DFT results

* Pb2SnSe3 (space group Immm, No. 71): DFT (PBE) mean atomic volume 29 A^3/atom
* TiTa2Al9 (space group Fmmm, No. 69), biaxial ε∥ = +0.5%, (001) plane: EAM (force field) lowest q = 0 optical phonon frequency ν_opt (minus sign if imaginary) -28.43 cm⁻¹
* Ho2VMn5B2 (space group P4/mbm, No. 127): DFT (PBE) mean atomic volume 13 A^3/atom
* KAlTi2O6 (space group Amm2, No. 38), lattice fixed to that of KAlZr2O6: DFT (PBEsol) (remark: doubtful) harmonic average of the effective mass of holes over crystal directions 1.923 mₑ
* NiAs-type platinum monobismuthide (space group P63/mmc, No. 194): DFT-LDA average Fermi velocity 8.700 10⁵ m/s
* stishovite (SiO2) (space group P42/mnm): revPBE enthalpy of formation -2.3 eV atom⁻¹; vs lab value: formation enthalpy -874.4 kJ/mol (stishovite, 298 K)
* titanium (space group Fm-3m, No. 225), biaxial ε∥ = -3%, (110) plane: optB88-vdW mean atomic volume 17 A^3/atom; vs lab value: unstrained Ti (P63/mmc): volume 17.64 Å³/atom (diffraction)
* GeSi7 (space group P-43m), -1.2% biaxial strain in the (001) plane: GFN1-xTB (tight binding) strain-induced change in total energy 2.650 meV per atom, average of the two in-plane principal stresses (tension taken as positive) -1.609 GPa
* BiGa2N3 (space group Imm2, No. 44): MACE-MPA-0+D3(BJ) (machine-learned potential) (remark: doubtful: the cell is unstable against strain in DFT) bulk elastic modulus 133 GPa
* AgNi2Sb (space group R-3m), at 4.5 GPa: optB88-vdW mean density of states in a window of roughly ±0.2 eV centred on EF 0.559 states/eV per atom
* full-Heusler LiPd2Ge: rSCAN mean atomic volume 14 A^3/atom
* 2H-aluminum phosphide: GW (G₀W₀@PBE) calculated minimum direct band gap 3.233 eV; vs lab value: AlP (zincblende, F-43m): smallest direct gap 3.63 eV (4 K, optical)